{"formula": "orthorhombic CaFeO3", "xc": "r²SCAN+U", "maximum atomic magnetic moment μ_max [Bohr magnetons]": 3.48, "saturation magnetization [T]": 0.87, "magnitude of the spin polarization at the Fermi level [%]": 100, "lowest energy among non-FM spin configurations, referenced to FM [meV per magnetic atom]": 15, "measured": "ordered moment 3.5 μB (for Fe, the larger of two Fe moments, in a spiral model, at 15 K, by neutron diffraction, on a powder)"}
{"formula": "hexagonal Mg-Cu compound MgCu2", "sg": "P6/mmm", "xc": "r²SCAN", "mean atomic volume [Å³/atom]": 14.1, "measured": "MgCu2 (Fd-3m): volume 14.42 Å³/atom (diffraction)"}
{"formula": "LiHfIrPb", "sg": "F-43m", "xc": "r²SCAN", "E_f [eV per atom]": -0.55}
{"formula": "hexagonal Nb2Tl13In2S3 (niobium thallium indium sulfide)", "sg": "P-6m2", "xc": "r²SCAN", "E_f [eV per atom]": -0.31}